{"compound": "GaRhMg2", "space_group": "#194", "method": "r2SCAN meta-GGA", "electronic density of states near the Fermi level (within about 0.4 eV) [states/eV per atom]": 0.497}
{"compound": "BiNiLaBaO6", "space_group": "#8", "system": "substitutional germanium impurity at the bismuth site, substituted fraction x = 1/4", "method": "r2SCAN+rVV10", "calculated widest DOS gap near the Fermi level EF [eV]": 0.372, "calculated energy of the lowest unoccupied state relative to the highest occupied state [eV]": 0.000}
{"compound": "Mg2FeGa3", "space_group": "Cmcm", "system": "(110) surface, 9.0 Å film", "method": "r2SCAN meta-GGA", "surface energy per unit area [J/m2]": 0.84}
{"compound": "Al2Rh2Ca", "space_group": "#127", "method": "DFT (PBEsol)", "softest optical mode frequency at q = 0 (negative if unstable) [cm⁻¹]": -29.00}
{"compound": "thortveitite (Sc2Si2O7)", "method": "AM05", "remark": "doubtful: it includes the strain energy of another functional's geometry", "heat of formation [eV/atom]": -3.16}
{"compound": "Cu2UP2", "space_group": "#164", "system": "(11-20) slab, 3.8 Å slab", "method": "DFT (PBEsol)", "degree of spin polarisation around EF [%]": 93.55}
{"compound": "GaS", "space_group": "#166", "system": "substitutional titanium impurity at the gallium site, 7.14% Ti doping", "experiment": "GaS (3-layer polytype, R-3m): band gap = 2.55 eV (film, room-temperature photoluminescence)", "method": "r2SCAN+D3(BJ)", "remark": "doubtful: the run may have ended in a false, metastable or unconverged electronic or spin state", "calculated widest DOS gap near the Fermi level EF [eV]": 0.677, "calculated energy of the lowest unoccupied state relative to the highest occupied state [eV]": 0.000}
{"compound": "MgLa2GeO6", "space_group": "R-3", "system": "Re substituting for Ge, 1 in 4", "method": "r2SCAN+rVV10", "net spin magnetization integrated over the cell [Bohr magnetons]": 3}
{"compound": "LiRbH2Br4", "space_group": "#23", "method": "AM05", "atomic volume [Å^3/atom]": 28.8}
{"compound": "PtSe2Br2", "space_group": "#12", "system": "2D form, 1L nanosheet", "method": "HLE17", "valence band maximum below the vacuum level [eV]": 7.63}
{"compound": "YAgAl", "space_group": "P-6m2", "system": "(11-20) surface, 11.4 Å film", "method": "r2SCAN meta-GGA", "mean nearest-neighbour distance [Å]": 2.800, "shortest interatomic distance [Å]": 2.622}
{"compound": "MoLuN3", "space_group": "#161", "method": "HSE06 hybrid DFT", "atomic volume [Å^3/atom]": 12.2}
{"compound": "PbSO3", "space_group": "#11", "system": "(010) slab, 5.3 Å slab", "method": "revTPSS", "valence band maximum below the vacuum level [eV]": 6.17}
{"compound": "CdO", "space_group": "I4/m", "system": "(101) surface, 10.4 Å film", "method": "r2SCAN meta-GGA", "valence band maximum below the vacuum level [eV]": 5.86}
{"compound": "Co2AgCu", "space_group": "Cm", "system": "neutral Co-on-Cu antisite, 36-atom cell, from the pure elements", "method": "r2SCAN meta-GGA", "E_f [eV]": 0.21}
{"compound": "Pb5HfO8", "space_group": "#117", "system": "distant dopant pair", "method": "r2SCAN meta-GGA", "E_int of the pair (< 0 for attraction) [eV]": -0.041}